Task: estimate the SOGGA11 result for ZrNb2Si3Ge3 (C2).
Answer: atomic volume 16.5 A^3/atom

Task: estimate the MACE-MPA-0 (machine-learned potential) result for cubic intermetallic Pd3In7 (Im-3m, cubic) (uniaxially strained by +2.4% along [001]).
Answer: total energy per atom referenced to zero strain 3.457 meV per atom and σ_uniaxial (tensile > 0) 2.048 GPa

Task: estimate the DFT-PBEsol result for Rb2GeBr2I2 (I4/mmm) (+1% biaxial strain in the (001) plane).
Answer: harmonic average of the effective mass of holes over crystal directions 0.172 m_0, total energy per atom referenced to zero strain 1.010 meV per atom and average of the two in-plane principal stresses (tension taken as positive) 0.436 GPa

Task: estimate the r2SCAN-L result for tetragonal gallium aluminum antimonide Ga5Al2Sb7 (I-4m2, tetragonal).
Answer: average electron effective mass 0.04 m_0

Q: What does r2SCAN+D3(BJ) give for Nb2Mo3Se10 (Cm) (at 1 GPa)?
A: The lattice constant a is 12.75 Å, the lattice parameter b is 3.355 Å, the length of lattice vector c is 14.95 Å, the D_calc is 6.827 g/cm^3, the average nearest-neighbour interatomic distance is 2.538 Å and the shortest Mo nearest-neighbour distance is 2.513 Å.

Q: What does SevenNet-0 (machine-learned potential) give for rhombohedral titanium nickel sulfide Ti3NiS6 (R-3, rhombohedral)?
A: The atomic volume is 16.9 A^3/atom.
When it is measured, the volume is 16.95 Å³/atom (diffraction).

Q: What does SevenNet-0+D3(BJ) (machine-learned potential) give for bcc Ar?
A: The atomic volume is 38.3 A^3/atom.

Q: What does r2SCAN+rVV10 give for trigonal titanium tin platinum selenide TiSn2Pt2Se10 (P3m1, trigonal) (uniaxially strained by +1.2% along [1-100])?
A: The strain averaged over the two transverse directions is -0.455 %.

Q: What does M06-2X give for rock salt SnTe (Fm-3m, cubic) (uniaxially strained by +1% along [111])?
A: The computed direct band gap is 2.256 eV and the median photon energy of the optical transitions is 3.765 eV.
When unstrained SnTe (Fm-3m) is measured, the band gap is 0.18 eV.

Task: estimate the MS0 result for hexagonal strontium oxide SrO (P6_3/mmc, hexagonal).
Answer: atomic volume 17.1 A^3/atom
In the lab, SrO (Fm-3m) shows a volume of 17.18 Å³/atom (diffraction).

Q: What does evGW0@r2SCAN give for hexagonal beryllium selenide BeSe (P6_3/mmc, hexagonal) (under 6 GPa)?
A: The computed band-gap energy is 1.05 eV.
In the lab, BeSe (F-43m) at ambient pressure shows a band gap of 4.0 eV.

Task: estimate the TASK result for orthorhombic ordered AlP0.4As0.2Sb0.4 (Imm2, orthorhombic).
Answer: harmonic average of the effective mass of holes over crystal directions 0.299 m_0

Q: What does DFT (r2SCAN) give for rhombohedral intermetallic Ga3Cd2 (R-3m, rhombohedral)?
A: The computed band-gap energy is 0.00 eV.

Task: estimate the DFT (r2SCAN) result for orthorhombic Mg2AlSbN4 (Pmn2_1, orthorhombic).
Answer: atomic volume 12.5 A^3/atom

Q: What does HSE06+D3(BJ) give for triclinic C11H15CuCl2N2O2 (P1, triclinic) (remark: doubtful: the result may have an error that comes from the set-up or the analysis)?
A: The average electron effective mass is 7.29 m_0.

Task: estimate the DFT (r2SCAN) result for Rb2TaBr6 (Fm-3m).
Answer: D_calc 4.627 g/cm^3, average nearest-neighbour interatomic distance 2.828 Å, lattice constant a 10.61 Å and average distance from the Rb site to its 12 nearest neighbors 3.751 Å
When it is measured, a = 10.62 Å (single crystal, 296 K, single-crystal X-ray diffraction).